{"formula": "spinel N4Sn3", "xc": "DFT-r2SCAN", "volume [Å³ per atom]": 13.2}
{"formula": "OZn", "sg": "P42/mnm", "xc": "AM05", "energy relative to wurtzite [meV/atom]": 25.82}
{"formula": "Cu3Au-type Ir3Pa", "case": "biaxially strained by +1.2% in the (001) plane", "xc": "PET-MAD-S 1.6 (machine-learned potential)", "E_strained − E_unstrained [meV/atom]": 6.907, "average in-plane stress (tensile positive) [GPa]": 5.178}
{"formula": "IMgPZn", "case": "nanosheet, +1% in-plane uniaxial strain perpendicular to the shortest lattice vector", "xc": "HSE06@PBE", "remark": "doubtful", "CBM depth below vacuum [eV]": 1.90}
{"formula": "AsSbSc2Se3Te3", "case": "nanosheet", "xc": "DFT-PBEsol", "remark": "doubtful", "CBM depth below vacuum [eV]": 4.16}
{"formula": "GaLaN7Sc5", "sg": "Cm", "xc": "DFT (LDA)", "remark": "doubtful: it includes the strain energy of another functional's geometry", "formation energy [eV/atom]": -1.87}
{"formula": "AgCo6Nb3W3", "sg": "Cm", "xc": "PET-OMat-S (machine-learned potential)", "volume [Å³ per atom]": 13.8}
{"formula": "ordered Hf0.6Zr0.4N", "sg": "Immm", "xc": "DFT-r2SCAN", "D(E) averaged from about 0.2 eV below to about 0.2 eV above EF [states/eV per atom]": 0.289}
{"formula": "Cd3Hg3Mg2Te8", "sg": "P222", "xc": "DFT-PBE", "volume [Å³ per atom]": 36.0}
{"formula": "Fe4Co3Ni", "sg": "P4/mmm", "xc": "MEAM (force field)", "C44 [GPa]": 144.9}
{"formula": "BaHf2O6Sr", "sg": "Imm2", "case": "+2.25% [100]/[010] shear strain", "xc": "MS2", "electron effective mass m* [m_0]": 0.57}
{"formula": "cubic GeO3Ti", "xc": "DFT-PBE", "remark": "doubtful", "electron effective mass m* [m_0]": 0.28}
{"formula": "PbGe2Te3", "sg": "P-3m1", "case": "-0.5% biaxial strain in the (0001) plane", "xc": "DFT-PBEsol", "volume [Å³ per atom]": 28.1}
{"formula": "Ca2O8P2Sr", "sg": "R-3m", "case": "under uniaxial strain of +2.4% in the [0001] direction", "xc": "vdW-DF-cx", "electron effective mass m* [m_0]": 1.59}
{"formula": "AlC2V", "sg": "P3m1", "case": "under uniaxial strain of -2% in the [0001] direction", "xc": "PET-OMat-S (machine-learned potential)", "E_strained − E_unstrained [meV/atom]": 3.195, "σ (uniaxial, tension positive) [GPa]": -4.765}
{"formula": "PdNi", "sg": "Pm-3m", "xc": "DFT-PBE", "formation energy [eV/atom]": 0.07}
{"formula": "AlCuLa4O8", "sg": "C2/m", "case": "biaxially strained by +1.2% in the (010) plane", "xc": "DFT-PBEsol", "lattice constant a [Å]": 12.64, "lattice parameter b [Å]": 5.289, "c lattice constant [Å]": 5.669, "volumetric mass density [g cm⁻³]": 6.784, "⟨dNN⟩ [Å]": 2.098, "shortest center-to-vertex distance in the Al coordination polyhedron [Å]": 1.833}
{"formula": "Cs4InNbBr12", "sg": "R-3m", "xc": "DFT-PBE", "lattice constant a [Å]": 7.998, "c lattice constant [Å]": 39.25, "volumetric mass density [g cm⁻³]": 3.891, "⟨dNN⟩ [Å]": 2.865}
{"formula": "NaLuO2", "sg": "I41/amd", "case": "+0.75% biaxial strain in the (001) plane", "xc": "optB88-vdW", "volume [Å³ per atom]": 13.1}
{"formula": "CuCrS2", "sg": "R-3m", "experiment": "CuCrS2 (R3m): volume = 16.35 Å³/atom (diffraction)", "xc": "DFT-PBEsol", "volume [Å³ per atom]": 17.6}
{"formula": "InCuH2O2", "sg": "C2", "xc": "AM05", "theoretical Eg [eV]": 0.00}
{"formula": "ordered Cd0.5Zn0.5", "sg": "P-6m2", "xc": "DFT-PBE", "D(E) averaged from about 0.2 eV below to about 0.2 eV above EF [states/eV per atom]": 0.263, "mean carrier speed at the Fermi energy [10⁵ m/s]": 12.67}
{"formula": "Mg2Mn2O9Ta2", "sg": "P-3c1", "xc": "DFT-r2SCAN", "max. atomic spin moment ms [Bohr magnetons]": 4.520}
{"formula": "Cd3Fe3VO8", "sg": "C2/m", "xc": "PBE+U", "lattice constant a [Å]": 10.86, "lattice parameter b [Å]": 6.503, "c lattice constant [Å]": 6.396, "lattice parameter β (conventional cell) [degrees]": 123.3}